Simulation summary

ordered Zr0.5Ti1.5N in Imma, orthorhombic, at 8 GPa by HSE06 hybrid DFT (remark: without LO-TO splitting) -> highest zone-center phonon 679 cm-1
Pb3SnSe3Te in R3m, rhombohedral by DFT-LDA (remark: without LO-TO splitting) -> highest zone-center phonon 154 cm-1
TiGeO4 in I-4m2, tetragonal, -1% biaxial strain in the (001) plane by DFT (PBEsol) (remark: without LO-TO splitting) -> highest zone-center phonon 770 cm-1
ordered Cd0.75Zn0.25O in P-43m, cubic, +1% biaxial strain in the (110) plane by HSE06 hybrid DFT (remark: without LO-TO splitting) -> highest zone-center phonon 504 cm-1
NaAlS2 in R3m, rhombohedral by DFT (PBEsol) (remark: without LO-TO splitting) -> highest zone-center phonon 444 cm-1
Ca4Cd2SbAsBi2 in Cm, monoclinic by DFT (PBEsol) (remark: without LO-TO splitting) -> highest zone-center phonon 234 cm-1
Ta2V3Nb in R-3m, rhombohedral by DFT (PBEsol) (remark: without LO-TO splitting) -> highest zone-center phonon 383 cm-1
V2IrC in R3m, rhombohedral, +1% uniaxial strain along [11-20], other dimensions held by r2SCAN meta-GGA (remark: without LO-TO splitting) -> highest zone-center phonon 730 cm-1
Ba2Cd2O2SeTe in P3m1, trigonal by r²SCAN+D3(BJ) (remark: without LO-TO splitting) -> highest zone-center phonon 509 cm-1
Ta2CSe2 in R-3m, rhombohedral by HSE06+D3(BJ) (remark: without LO-TO splitting) -> highest zone-center phonon 625 cm-1
RuAl2 in I4/mmm, -0.75% uniaxial strain along [110] by MACE-MPA-0 (machine-learned potential) (remark: without LO-TO splitting) -> highest zone-center phonon 421 cm-1
A15 Cr3Ge, -3% biaxial strain in the (001) plane by DFT (PBEsol) (remark: without LO-TO splitting) -> highest zone-center phonon 374 cm-1
Re4S4Te3Se in R3m, rhombohedral, +1% biaxial strain in the (0001) plane by DFT (PBEsol) (remark: without LO-TO splitting) -> highest zone-center phonon 452 cm-1
Ba2CoAgC in P4/mmm, at 6 GPa by HSE06 hybrid DFT (remark: without LO-TO splitting) -> highest zone-center phonon 702 cm-1
V3Zn6Al2Ga in C2/m, monoclinic, at 8 GPa by DFT (PBEsol) (remark: without LO-TO splitting) -> highest zone-center phonon 387 cm-1
PdAg5 in Cmmm, orthorhombic by EAM (force field) (remark: without LO-TO splitting) -> highest zone-center phonon 182 cm-1
HfNiBi in F-43m, cubic by SevenNet-0 (machine-learned potential) (remark: without LO-TO splitting) -> highest zone-center phonon 170 cm-1
Ba4SrTe5 in R-3m by rev-vdW-DF2 (remark: without LO-TO splitting) -> highest zone-center phonon 146 cm-1
skippenite (Bi2Se2Te) in R-3m, rhombohedral, +2.4% shear strain between [1-100] and [11-20] by r²SCAN+D3(BJ) (remark: without LO-TO splitting) -> highest zone-center phonon 172 cm-1 [measured: unstrained Bi2Se2Te (rhombohedral tetradymite-type, R-3m): highest zone-centre phonon = 159 cm⁻¹ (300 K, polarised micro-Raman)]
InGaSe2Te in Cm, -2.25% biaxial strain in the (001) plane by r²SCAN+D3(BJ) (remark: without LO-TO splitting) -> highest zone-center phonon 304 cm-1
Mg4IrCu in I422, tetragonal by HISS (remark: without LO-TO splitting) -> highest zone-center phonon 301 cm-1
MoAl in P4/mmm by DFT (PBEsol) (remark: without LO-TO splitting) -> highest zone-center phonon 338 cm-1
CsY2TlSe4 in P-6m2 by HSE06 hybrid DFT (remark: without LO-TO splitting) -> highest zone-center phonon 230 cm-1
SiW in P4/nmm, tetragonal by DFT (PBEsol) (remark: without LO-TO splitting) -> highest zone-center phonon 385 cm-1